Task: estimate the PET-MAD (a learned potential that was trained on r2SCAN), at its own relaxed structure and not DFT's result for Sb2O5 in C2/c.
Answer: volume 11.6 Å³/atom
In the lab, it shows a volume of 11.37 Å³/atom (diffraction).

Q: What does AM05 give for hexagonal Na3Sb in P63/mmc?
A: The energy of formation is -0.40 eV/atom.
When it is measured, the formation enthalpy is -200 kJ/mol (298 K, thermochemical tables).